ZrTi3NbN5 (I4mm) by HSE06 => theoretical VBM–CBM gap 0.0 eV
zincblende InP by GGA-PBE => effective mass of electrons 0.04 m0 [experimental value: electron mass = 0.075 m_e (300 K)]
AgAuTe (Cmcm) by GGA-PBEsol => d_max from Au to its first coordination shell 2.951 angstrom
KLiTe (P4/nmm), -1.5% biaxial strain in the (001) plane by PET-OMAD-S (machine-learned potential) => cell volume per atom 29 A^3/atom [experimental value: unstrained KLiTe (P4/nmm): volume = 30.12 Å³/atom (diffraction)]
ordered GeS0.25Se0.75 (P4/mmm) by GGA-PBE => cell volume per atom 22 A^3/atom
Ba4CaSn5O15 (P4/mmm) by MACE-MPA-0 (machine-learned potential) => G_H 81.63 GPa, isotropic Young's modulus in the Voigt–Reuss–Hill (VRH) scheme 204.2 GPa, second-order elastic constant C11 253.6 GPa, second-order elastic constant C12 81.02 GPa, second-order elastic constant C13 76.51 GPa, second-order elastic constant C33 254.2 GPa
Co3Cu (C2/m) by MACE-MPA-0 (machine-learned potential) => softest optical mode frequency at q = 0 (negative if unstable) 125.3 1/cm
Zr2WGe6 (C222), +1.5% shear, axes [100] and [010] by GGA-PBE => theoretical VBM–CBM gap 0.0 eV
cubic LaAlO3 (Pm-3m) by PBEsol+D3 (remark: doubtful: it includes the strain energy of another functional's geometry) => E_form -3.7 eV atom⁻¹ [experimental value: La2Al2O6 (R-3c): formation enthalpy = -3588 kJ/mol (298 K)]
PbZrO3 (Amm2) by GGA-PBE => cell length a 4.153 angstrom, b-axis length 5.914 angstrom, cell length c 6.067 angstrom, calculated density 7.720 g cm⁻³, mean distance to the closest neighbouring atom 2.104 angstrom, shortest Pb nearest-neighbour distance 2.366 angstrom [experimental value: a = 4.134, b = 5.89, c = 5.897 Å (diffraction, on the paper's own axes); PbZrO3 (Pbam): density = 8.3 g/cm³]
In2O (Pn-3m) by GGA-PBEsol => electronic density of states near the Fermi level (within about 0.2 eV) 0.506 states/eV per atom, second-order elastic constant C11 68.72 GPa, second-order elastic constant C12 45.27 GPa, second-order elastic constant C44 -13.74 GPa
BaAl2ZrO6 (R32), 2 GPa by GGA-PBEsol => theoretical direct band gap 3.121 eV